* trigonal Ta2C [P-31m]: mBEEF volume per atom 13.5 Å3/atom [observed: Ta2C (P-3m1): volume = 13.77 Å³/atom (293 K, diffraction)]
* Ba4PCl5 [Immm]: N12 (remark: doubtful: it includes the strain energy of another functional's geometry) E_f -2.12 eV/atom